compound, space group, system, theory, remark, result, experiment
Al2Se3, Cc, "Br on Se's site, site 4a at 0.14 0.42 0.36", HSE06, -, transition level ε(+/−) measured from the VBM 2.32 eV; transition level ε(+/−) measured down from the CBM 0.65 eV, -
kyawthuite (BiSbO4), C2/c, "N on O's site, site 8f at 0.19 0.46 0.68", r2SCAN with HSE06 band edges, -, no-phonon line energy for electron trapping by the defect in charge state 0 2.22 eV; E_rel (e⁻ capture at q = 0) 1.11 eV; mean phonon energy of the q → q − 1 electron-capture transition with q = 0 46 meV; lower bound on the Huang–Rhys factor S for electron capture in charge state 0 24.2; configuration-coordinate crossing-point barrier for electron capture by the 0 charge state 0.28 eV; PL peak position for radiative electron capture by the 0 charge state 1.11 eV, -
Mn₂CoGa, Imm2, -, r2SCAN, -, magnetization M 0.00 Bohr magnetons per atom, "Mn2CoGa (F-43m): saturation moment per atom 0.525 μB (5 K, magnetometry)"
FeHfSbO₆, P4₂nm, "(110) facet, outermost layer 3 O, subsurface Fe₂Hf₂Sb₂O₆", r2SCAN+U, -, on-site magnetic moment μ of the outermost Fe atoms 3.86 μ_B, -
4H-carborundum, -, Mg–Ti defect pair (Mg_Si–Ti_Si), r2SCAN, -, "binding energy ((Mg_Si–Ti_Si)⁺ from Mg_Si⁺ + Ti_Si⁰, energy cost of separating the pair) -0.07 eV; binding energy ((Mg_Si–Ti_Si)⁰ from Mg_Si⁰ + Ti_Si⁰, energy cost of separating the pair) 0.08 eV; binding energy ((Mg_Si–Ti_Si)⁻ from Mg_Si⁻ + Ti_Si⁰, energy cost of separating the pair) 0.13 eV; binding energy ((Mg_Si–Ti_Si)²⁻ from Mg_Si²⁻ + Ti_Si⁰, energy cost of separating the pair) 0.19 eV", -
indium monophosphide, -, Be–Si defect pair (Be_In–Si_In), HSE06, shallow levels aren't counted, stable charge state for all Fermi levels in the gap 0 e, -
dibarium trisilicate, P2₁/c, "(001) facet, outermost layer O, subsurface Ba, 2 O, BaSi, O, 2 O, Si, 2 O, Si, Si, 2 O, Si, 2 O, O, BaSi and O, from the bulk band edges", HSE06, -, CBM depth below vacuum 0.13 eV, -
beta-Ga2O3, C2/m, Al on Ga's site next to a vacancy of Ga, r2SCAN, Al_Ga–v_Ga can rearrange into a lower defect; v_Ga can rearrange into a lower defect, "binding energy ((Al_Ga–V_Ga)⁰ from Al_Ga⁰ + V_Ga⁰, energy cost of separating the pair) 0.12 eV; binding energy ((Al_Ga–V_Ga)⁻ from Al_Ga⁰ + V_Ga⁻, energy cost of separating the pair) 0.03 eV; binding energy ((Al_Ga–V_Ga)³⁻ from Al_Ga⁰ + V_Ga³⁻, energy cost of separating the pair) 0.05 eV", -
Ga4Se3S, P63mc, S vacancy, r2SCAN+rVV10 with HSE06 band edges, -, "ZPL for capture of a valence-band hole (initial charge state -1) 1.14 eV; lattice reorganization energy λ (h⁺ capture, initial q = -1) 0.45 eV; mean energy of the phonons coupled to hole capture by a centre of charge -1 19 meV; lower-bound Huang-Rhys factor for capture of a hole by the defect with charge -1 24.1; classical nonradiative hole-trapping barrier (defect charge -1 before capture) 0.27 eV; PL band maximum ħω_max for radiative capture of a VBM hole in charge state -1 0.69 eV", -
Ni2W(CN)8, I4/mcm, "(101) surface, ending in C over C (out of CN), N (out of CN) and N", r2SCAN, -, change in distance of the outermost C atoms from the slab midplane on relaxation -0.94 angstrom, -
Sn₂SeI₂, R3̄m, -, r2SCAN+rVV10, -, E_exfol 13.9 meV/Å^2; per-atom exfoliation energy 46 meV/atom; monolayer IP 5.39 eV; depth of the monolayer conduction band minimum below the vacuum level 4.21 eV, -
SrSi0.875Ge0.125O3, C2/c, random alloy, r2SCAN, -, formation enthalpy -3.17 eV per atom, -
Sr₇In₃O₂, Cmmm, "(110) facet, outermost layer Sr, subsurface In, Sr and In and, on the other side, outermost layer In, subsurface Sr", r2SCAN, -, mean specific surface energy 0.66 J/m^2; mean tensile surface stress averaged over in-plane directions 0.7 N/m, -
MgHfN₂, I4₁/amd, "substitutional Al impurity at the Mg site, under the most favorable growth conditions for the defect", r2SCAN with HSE06 band edges, -, formation energy at the VBM for charge state +1 -0.91 eV; formation energy at the VBM for charge state 0 0.87 eV, -
RuGe₀.₈₉₁Si₀.₁₀₉, P2₁3, random-alloy phase, r2SCAN, -, average volume per atom 14.2 Å³ per atom, -
octalithium plumbate, R3̄, "Li-on-Pb antisite defect, under the most favorable growth conditions for the defect", r2SCAN with HSE06 band edges, -, defect formation enthalpy with the Fermi energy at midgap 3.09 eV, -
ordered Hf₀.₅Zr₀.₅O₂, P2₁, "substitutional S impurity at the O site, on the 2a site, fractional coordinates 0.43, 0.14, 0.37", DD-RSH-CAM, further charges may be stable, full width at half maximum of the emission band at 300 K for hole capture at charge -1 0.56 eV, -
KTm₂Cu₃Se₅, Cmcm, "neutral Cu-site vacancy, 8f site at (0, 0.42, 0.53), Cu-rich conditions", r2SCAN, -, energy of formation 0.05 eV, -
cesium cadmium tribromide, P6₃/mmc, substitutional Pr impurity at the Cd site, HSE06, further charges may be stable; 4f levels left out, transition level ε(+/−) measured from the VBM 3.30 eV; transition level ε(+/−) measured down from the CBM 0.82 eV, -
CuAu-ordered InGaP2, P-4m2, O on P's site, HSE06, further charges may be stable, transition level ε(+/−) measured from the VBM 1.08 eV; transition level ε(+/−) measured down from the CBM 0.69 eV, -
aluminium nitride, P4₂/mnm, "substitutional Be impurity at the Al site, under the most favorable growth conditions for the defect", r2SCAN with HSE06 band edges, further charges may be stable, defect formation enthalpy with the Fermi energy at midgap 1.22 eV, -
barium aluminum niobate, Fm3̄m, Nb-on-Al antisite defect, HSE06, -, transition level ε(2+/+) measured from the VBM 3.51 eV; transition level ε(2+/+) measured down from the CBM 0.97 eV; transition level ε(+/0) measured from the VBM 3.70 eV; donor ionization energy (+/0) 0.78 eV; acceptor ionization energy (0/−) 3.81 eV; transition level ε(0/−) measured down from the CBM 0.68 eV, -
Hf0.1Ti0.9S3, P21/m, random alloy, HSE06, -, calculated band gap with SOC 1.15 eV; calculated smallest direct gap 1.18 eV; calculated bowing constant of the band gap 0.23 eV, -
Pd₂Al, Pnma, "(001) facet, outermost layer Pd, subsurface Al", r2SCAN, -, work function 4.55 eV, -